[DFT-PBE] orthorhombic Y₅VCu₅ [Cmcm]: net magnetic moment μ = 0.0 μB per atom
[rSCAN] tetragonal PtFe₃ [P4/mmm]: net magnetic moment μ = 2.3 μB per atom; vs measured: Fe0.75Pt0.25 (Pm-3m): saturation moment per atom 2.15 μB
[DFT-PBE] ScVHg [I4mm] (remark: not the ground state): net magnetic moment μ = 0.2 μB per atom
[DFT-PBE] monoclinic Ti₃VO₈ [Cm]: net magnetic moment μ = 0.1 μB per atom
[RPBE] B2 TmMg [Pm-3m]: net magnetic moment μ = 0.8 μB per atom
[DFT-PBEsol] trigonal Co₆Mn [P3̄m1]: net magnetic moment μ = 1.0 μB per atom
[LAK] rhombohedral CoPd [R3̄m], +2% axial strain in the [0001] direction: net magnetic moment μ = 1.1 μB per atom; vs measured: unstrained CoPd (phase not stated): saturation moment per atom 1.16 μB
[DFT-PBEsol] Heusler compound CrRu₂Si (remark: not the ground state): net magnetic moment μ = 0.5 μB per atom
[PBE+U] orthorhombic Eu₂Pt₂NiC₆ [Cmmm]: net magnetic moment μ = 1.2 μB per atom
[rev-vdW-DF2] rhombohedral TiAl₃O₆ [R3], biaxially strained by +1.5% in the (0001) plane: net magnetic moment μ = 0.1 μB per atom
[DFT-PBE] orthorhombic CrTaO₂S₂ [Cmmm], cell parameters taken from CrVO₂S₂: net magnetic moment μ = 0.5 μB per atom
[rev-vdW-DF2] monoclinic CrFeCl₄ [Cm], biaxially strained by +1.2% in the (001) plane: net magnetic moment μ = 1.3 μB per atom
[optB86b-vdW] rhombohedral Mn₃RuSn₄ [R3], under 4 GPa pressure: net magnetic moment μ = 0.9 μB per atom
[DFT-PBEsol] triclinic CuZn₂As₂O₈ [P1̄]: net magnetic moment μ = 0.1 μB per atom
[PBE+U] orthorhombic GdCo₈P₅ [Pmmn]: net magnetic moment μ = 0.6 μB per atom
[SCAN] VRh2Sn [I4/mmm], -0.5% biaxial strain in the (001) plane: net magnetic moment μ = 0.4 μB per atom